First-principles data

Q: What does DFT (PBE) give for FeSi [P2<sub>1</sub>3] (on the lattice of RuSi)?
A: The D(E) averaged from about 0.2 eV below to about 0.2 eV above E<sub>F</sub> is 0.905 states/eV per atom, the spin polarisation near the Fermi level is -75.52 %, the G<sub>H</sub> is 61.20 GPa, the Young's modulus (Voigt–Reuss–Hill average) is 138.5 GPa, the second-order elastic constant C<sub>11</sub> is 117.1 GPa and the second-order elastic constant C<sub>12</sub> is 35.52 GPa.
When unstrained FeSi (P213) is measured, the shear modulus is 116.5 GPa (ultrasonic interferometry with synchrotron X-rays), the Young's modulus is 310 GPa, the C11 is 316.7 GPa (single crystal, 300 K) and the C12 is 105.8 GPa (single crystal, 6.5 K, ultrasonic pulse-echo).

Q: What does r2SCAN meta-GGA give for ZrWN2 [R-3m]?
A: The D(E) averaged from about 0.2 eV below to about 0.2 eV above E<sub>F</sub> is 0.453 states/eV per atom and the ⟨v<sub>F</sub>⟩ is 6.181 10⁵ m/s.

Task: estimate the DFT (PBEsol) result for Sr2ScReO6 [Fm-3m] (+1.5% biaxial strain in the (001) plane).
Answer: D(E) averaged from about 0.2 eV below to about 0.2 eV above E<sub>F</sub> 0.430 states/eV per atom, ΔE vs. the undeformed cell 6.169 meV atom⁻¹ and average in-plane normal stress (+ tensile, − compressive) 5.244 GPa

Task: estimate the WC result for CaNi2P2 [I4/mmm] (+2.4% uniaxial strain along [001]).
Answer: D(E) averaged from about 0.2 eV below to about 0.2 eV above E<sub>F</sub> 0.454 states/eV per atom

Task: estimate the DFT (PBEsol) result for PbGeCSi [R3m] (at 16 GPa).
Answer: D(E) averaged from about 0.2 eV below to about 0.2 eV above E<sub>F</sub> 0.310 states/eV per atom and ⟨v<sub>F</sub>⟩ 10.63 10⁵ m/s

Q: What does DFT (PBE) give for AuInSn [P3m1]?
A: The D(E) averaged from about 0.2 eV below to about 0.2 eV above E<sub>F</sub> is 0.420 states/eV per atom and the ⟨v<sub>F</sub>⟩ is 10.48 10⁵ m/s.

Task: estimate the PBE+D3 result for Sn<sub>2</sub>GeC [P-4m2] (at 4 GPa).
Answer: D(E) averaged from about 0.2 eV below to about 0.2 eV above E<sub>F</sub> 0.171 states/eV per atom and ⟨v<sub>F</sub>⟩ 3.873 10⁵ m/s

Task: estimate the AM05 result for FePtPdNi [Cmmm].
Answer: D(E) averaged from about 0.2 eV below to about 0.2 eV above E<sub>F</sub> 1.049 states/eV per atom, spin polarisation near the Fermi level -53.23 % and largest atomic spin magnetic moment 3.085 Bohr magnetons